Simulation summary

According to DFT-PBE, MnFePtCo (P4mm) has a magnetic moment per atom of 2.23 Bohr magnetons per atom.
At the DFT (r2SCAN) level, CoCu(001) surface (P2/m) (6.1 Å film) shows a magnetic moment per atom of 0.89 Bohr magnetons per atom.
According to DFT-PBEsol, CoNiPd2 (P2/m) has a magnetic moment per atom of 0.83 Bohr magnetons per atom.
Measurements on CoFe (Pm-3m) find a saturation moment per atom of 2.42 μB (magnetization). According to WC, alpha′-CoFe has a magnetic moment per atom of 2.29 Bohr magnetons per atom.
At the DFT-PBEsol level, CoPtAl2(001) surface (P2_1) (4.7 Å film) shows a magnetic moment per atom of 0.21 Bohr magnetons per atom.
According to DFT (r2SCAN), a thin film exposing the (110) face of Ra (about 11 Å thick, with Mo for the outermost Ra) has a magnetic moment per atom of 3.35 Bohr magnetons per atom.
According to DFT-PBEsol, MnReNi4In2 (P4/mmm) has a magnetic moment per atom of 0.59 Bohr magnetons per atom.
At the DFT-PBEsol level, Cu2Sb-type MnAlGe(100) surface (P4/nmm) (9.6 Å film) shows a magnetic moment per atom of 0.74 Bohr magnetons per atom.
At the DFT (LDA) level, a 2D sheet of CoC2N2S2 (C2/m) (1 layer) shows a magnetic moment per atom of 0.14 Bohr magnetons per atom.
At the hybrid DFT (HSE06) level, CdMnS2(11-20) surface (R3m) (8.2 Å film) (remark: not the ground state) shows a magnetic moment per atom of 1.25 Bohr magnetons per atom.
According to DFT (LDA), the (11-20) surface of KCrS2 (R-3m) (7.2 Å film) has a magnetic moment per atom of 0.75 Bohr magnetons per atom.
According to DFT (r2SCAN), BaSrMnSnO6 (P3m1) has a magnetic moment per atom of 0.30 Bohr magnetons per atom.
According to DFT-PBEsol, the (010) surface of Li2FeCoO4 (C2/m) (4.2 Å film) has a magnetic moment per atom of 0.71 Bohr magnetons per atom.
At the DFT-PBEsol level, a thin film exposing the (10-10) face of Hf (about 11 Å thick, with Ti for the outermost Hf) (remark: doubtful) shows a magnetic moment per atom of 0.00 Bohr magnetons per atom.
According to RPBE, BaCuF4(010) surface (Cmc2_1) (7.1 Å film) (remark: doubtful) has a magnetic moment per atom of 0.04 Bohr magnetons per atom.
At the PW91 level, MnAu2Al(110) surface (Fm-3m) (6.8 Å film) shows a magnetic moment per atom of 1.07 Bohr magnetons per atom.